Computed values

Ba2CuO2Br (R-3m) / r2SCAN+rVV10 / cell volume per atom: 25.7 Å³ per atom; vs experimental value: volume 25.94 Å³/atom (diffraction)
monoclinic Li4Ni3Co(PO4)4 (Pm) / a learned potential, at 300 K with vibrations, on a structure that the potential relaxed and DFT didn't / MLIP atomic volume at 300 K with phonon contributions: 9.89 Å³ per atom
trigonal Rb2LiMnH6(11-20) slab (P-3m1) / DFT (r2SCAN) / surface energy per unit area: 0.36 J m⁻²
hexagonal LiIO4·3H2O (P63mc) / r2SCAN+rVV10 / shear modulus: 16 GPa / modulus of elasticity in tension: 41 GPa
tetragonal Ni18MnO20 (I4/mmm) / r2SCAN+U / cell volume per atom: 9.3 Å³ per atom
monoclinic InTeS (P21/c) / r2SCAN+rVV10 / ρ_calc: 5.50 g/cm³ / energy above the convex hull of competing phases: 58 meV per atom / atomization energy per atom: 3.24 eV/atom
V4AlSn (P4/mmm), double counting: fixed, bands: r2scan, kelvin: 600 / r2SCAN+DMFT at 600 K with a fixed double counting, paramagnetic / gap in the paramagnetic DMFT spectral function: 0.0 eV / DFT+DMFT mass enhancement factor: 1.30 / coefficient of the T-linear electronic heat capacity per formula unit in DMFT: 11.0 mJ/(mol K²) / maximum persistent local moment μ_loc (one Cartesian component, paramagnetic DMFT): 0.22 Bohr magnetons / maximum root-mean-square z component of the instantaneous local moment in DMFT: 1.90 Bohr magnetons
monoclinic CrMnSi2(10-1) slab (P21) / DFT (r2SCAN) / surface energy per unit area: 2.04 J m⁻²
monoclinic Ca5P8 (C2/m) / diffusion Monte Carlo on cohesion (with LDA's fixed nodes) / DMC cohesive energy: 3.77 eV/atom
tetragonal Th3Al2C2(110) slab (I4/mmm) / DFT (r2SCAN) / workfunction: 3.06 eV
tetragonal Zr2Co2In(100) slab (P4/mbm) / DFT (r2SCAN) / workfunction: 3.67 eV
monoclinic Ca3Pd7As4(100) slab (C2/m) / DFT (r2SCAN) / surface energy per unit area: 0.98 J m⁻²
orthorhombic KAs (P212121) / DFT (r2SCAN) / shear modulus: 9 GPa / modulus of elasticity in tension: 23 GPa
NaAg4F5 (I4/m), gap: HSE06, wavelength: 589, thickness: 500 / r2SCAN+rVV10 with independent particles and HSE06's gap, at long wavelengths / index of refraction n(λ → ∞) at the independent-particle level: 1.98 / Δn(ω→0) in the IPA: 0.036
monoclinic MnCoSi2(001) slab (P21) / DFT (r2SCAN) / surface energy per unit area: 1.98 J m⁻²
orthorhombic NbAu (Pmmn) / DFT (r2SCAN) / net magnetic moment μ: 0.00 μB/atom